Calculated properties

compound & symmetry & system & theory & remark & result & measured \\
\hline
TaW(110) surface & Cmme & 5.2 Å thin film & EAM (force field) & - & specific surface energy 2.62 J m⁻² & - \\
NbWCN(11-20) surface & P3m1 & 5.8 Å thin film & r²SCAN+SOC & - & average DOS within approximately ±0.2 eV of the Fermi level 0.568 states/eV per atom & - \\
TaMoS4 & P-6m2 & Cl substituting for S (next to 3 Mo), 25% Cl & PBEsol & - & average DOS within approximately ±0.4 eV of the Fermi level 0.696 states/eV per atom & - \\
MgNSe3 & R-3 & nanosheet, 2 monolayers & rev-vdW-DF2 & - & work function Φ 5.49 eV & - \\
ZrMoS3Te & P3m1 & neutral point defect Te_Mo, calculated in a cell of 24 atoms & PBE+D3(BJ) & doubtful: the average over energy may be far from the value at the Fermi level itself, and can even change the other way & average DOS within approximately ±0.4 eV of the Fermi level 0.568 states/eV per atom & - \\
InGaAlN3(010) surface & Cm & 9.7 Å thin film & HSE06@PBE & - & conduction band minimum below the vacuum level 3.98 eV & - \\
MgZn4S5 & I-4 & - & PBEsol & - & volume per atom 19.9 Å³ per atom & - \\
alpha-Zr & P63/mmc & - & PBE & - & lattice parameter a 3.230 Å; lattice parameter c 5.177 Å & a = 3.23, c = 5.15 Å (α, hcp, phase stable below 840 C) \\
B2 CoFe & Pm-3m & (110) surface, 6.0 Å film & revPBE & doubtful: it includes the strain energy of another functional's geometry & specific surface energy 2.51 J m⁻² & - \\
germanium telluride & - & film with its surfaces parallel to the (11-20) planes, ~13 Å thick, outermost Ge replaced by Pb & PBE & - & VBM depth below vacuum 4.12 eV & - \\
Li3Ga2AlO6 & C2/m & - & PBEsol & - & electron effective mass m* 0.45 m0 & - \\
α-titanium trichloride & - & - & HSE06 & - & maximum local spin moment 0.813 Bohr magnetons & - \\
half-Heusler NbRuSb & F-43m & - & PBE & - & volume per atom 19.8 Å³ per atom & - \\
CaRbF3 & Pm-3m & - & LAK & - & volume per atom 17.7 Å³ per atom & volume 17.56 Å³/atom (diffraction) \\
TiOsP & P-62m & - & PBEsol & - & average DOS within approximately ±0.4 eV of the Fermi level 0.618 states/eV per atom & - \\
Al4N3F3 & C2 & - & PBEsol & - & calculated energy gap 2.95 eV & - \\